formula  symmetry  system  method  remark  result  experimental value
VZn2AcN4  I-42m  -1% axial strain in the [001] direction  r2SCAN+rVV10+SOC  -  calculated Eg^dir 1.738 eV  -
PbZnF6  R-3  -  DD-RSH-CAM  -  calculated Eg^dir 7.529 eV  -
CaCs2Te2  Ibam  -  r2SCAN  -  calculated Eg^dir 3.000 eV  -
Al2GaIn2P5  I-4m2  -  AM05  -  calculated Eg^dir 1.459 eV  -
ordered Hg0.25Mg0.75S  R3m  -  r2SCANh  -  calculated Eg^dir 2.243 eV  -
AlN  Fm-3m  -  HISS  -  calculated Eg^dir 8.421 eV  AlN (F-43m): smallest direct gap 5.93 eV (film, spectroscopic ellipsometry)
CdCa2IBr5  Cm  -  r2SCAN+D3(BJ)  -  calculated Eg^dir 3.401 eV  -
Zn2Cd2MgO5  R3m  +2% isotropic strain within the (10-10) plane  HISS  -  calculated Eg^dir 2.545 eV; E_strained − E_unstrained 6.217 meV per atom; mean in-plane stress σ∥ (positive = tensile) 3.753 GPa  -
ordered Sc0.8Ga0.2N  R-3m  -  CAM-B3LYP  -  calculated Eg^dir 5.397 eV  -
LiNaTe  Pnma  -  HISS  -  calculated Eg^dir 3.597 eV  -
Ge2Si  I-4m2  sheared by +4.5% between the [001] and [110] axes  LDA (VWN)  doubtful: the gap is so narrow that the bands may be crossed or inverted  calculated Eg^dir 0.239 eV  -
Zn4CdMgSe6  Pmm2  -  DD-RSH-CAM  -  calculated Eg^dir 2.816 eV  -
MgCdZn2O4  I-4m2  -  r2SCAN  -  calculated Eg^dir 2.699 eV  -
BS  P-3m1  same cell size and shape as BSe  CAM-B3LYP  -  calculated Eg^dir 6.856 eV  -
Al3PAsSb  Cm  sheared by +6.75% between the [010] and [001] axes  TPSSh  -  calculated Eg^dir 1.360 eV  -
In2MgSeS2Te  P1  -  mBJ  -  calculated Eg^dir 2.235 eV  -